First-principles data

shcherbinaite (V2O5)
functional: r²SCAN
calculated least direct gap: 2.47 eV
measured: smallest direct gap 2.3 eV (powder, diffuse reflectance)

orthorhombic Li2CrTiO4 (No. 74)
functional: r2SCAN+rVV10
volume: 8.8 Å³ per atom

cubic K3TlBr4 (No. 221)
functional: r2SCAN+rVV10
net moment: 0.00 μB per atom

Cs3Cr2Br9 (R3m)
functional: PBE
volume: 36.2 Å³ per atom
measured: Cs3Cr2Br9 (P63/mmc): volume 32.56 Å³/atom (diffraction)

monoclinic NdC4SeBr (No. 6)
functional: r2SCAN+rVV10
remark: 4f moments left out
net moment: 0.00 μB per atom

CaV3O7 (Pnma)
functional: r2SCAN+U
volume: 13.0 Å³ per atom
measured: volume 12.98 Å³/atom (162 K, diffraction)

tetragonal KLiMnTe2 (No. 119)
functional: r2SCAN+rVV10
energy of formation: -1.03 eV per atom

tetragonal Fr2GeRnF6 (No. 139)
functional: r2SCAN+rVV10
volume: 22.9 Å³ per atom

RbMoNS2 (Cmcm)
functional: r2SCAN+rVV10
net moment: 0.00 μB per atom

tetragonal K2Na4Te3 (No. 139)
functional: r²SCAN
volume: 34.1 Å³ per atom

triclinic Si2H5Cl2 (No. 1)
functional: r2SCAN+D4
volume: 17.8 Å³ per atom

GaCrO3 (R-3)
functional: r2SCAN+U
largest atomic moment: 2.43 μB
magnetisation: 0.00 T
lead of parallel spins over the best other order: -37 meV per magnetic atom

La2SiAs3 (Ibam)
functional: r²SCAN
volume: 24.8 Å³ per atom

cubic Ni2VO4 (No. 227)
functional: r²SCAN
largest atomic moment: 1.56 μB
magnetisation: 0.50 T
size of the spin polarisation at Fermi level: 100 %

orthorhombic Co(OH)2 (No. 43), double counting: following, kelvin: 600
functional: PBEsol+DMFT at 600 K
magnetic ions' share of the states at the poorer edge of the gap by DMFT, taken as 0 if there is no gap or a wide band sets it: 0.0 %
mean lasting moment of the Co atoms by DMFT: 2.9 μB

monoclinic Ag2HgO2 (No. 15)
functional: HSE06
calculated band gap: 1.36 eV

monoclinic SrCrMoO7 (No. 12)
functional: r²SCAN
shear modulus: 13.2 GPa
Young's modulus: 33 GPa

Mg3GeS4 (Cmmm)
functional: r2SCAN+rVV10
density: 3.13 g/cm³
energy above competing phases: 86 meV/atom
cohesive energy: 4.01 eV/atom

rhombohedral Th13Co8Au6Pb13 (No. 146)
functional: r²SCAN
density: 12.03 g/cm³
energy above competing phases: 31 meV/atom

monoclinic TaON (No. 12)
functional: r²SCAN
net moment: 0.00 μB per atom

AcSI (R-3m)
functional: r²SCAN
net moment: 0.00 μB per atom

marcasite-type OsP2
functional: PBE
volume: 14.9 Å³ per atom
measured: volume 14.45 Å³/atom (120 K, diffraction)

cubic LiCa2ReH6 (No. 225)
functional: r²SCAN
energy of formation: -0.57 eV per atom

Al6C3N2 (R-3m)
functional: PBE
energy of formation: -0.46 eV per atom

orthorhombic YMgFe2Co2 (No. 44)
functional: r²SCAN
net moment: 1.21 μB per atom

rhombohedral Ba2TiO3(TeO3) (No. 160)
functional: r2SCANh
volume: 15.1 Å³ per atom

tetragonal KSrMn3As3 (No. 129)
functional: r²SCAN
largest atomic moment: 3.94 μB
magnetisation: 0.00 T
lead of parallel spins over the best other order: -428 meV per magnetic atom

thortveitite-type Sc2Si2O7
functional: PBE
density: 3.31 g/cm³
energy above competing phases: -20 meV/atom
cohesive energy: 6.72 eV/atom
measured: density 3.3 g/cm³ (thortveitite)

trigonal NaYbLuF6 (No. 143)
functional: r²SCAN
volume: 12.1 Å³ per atom

orthorhombic Rb3Mg2HgBi3 (No. 59)
functional: r2SCAN+rVV10
net moment: 0.00 μB per atom

Pb2NiWO6 (R3)
functional: r2SCAN+U
largest atomic moment: 1.72 μB
magnetisation: 0.00 T
lead of parallel spins over the best other order: -10 meV per magnetic atom

hexagonal TlVCl3 (No. 194)
functional: r²SCAN
magnetisation μ0M in r2SCAN: 0.00 T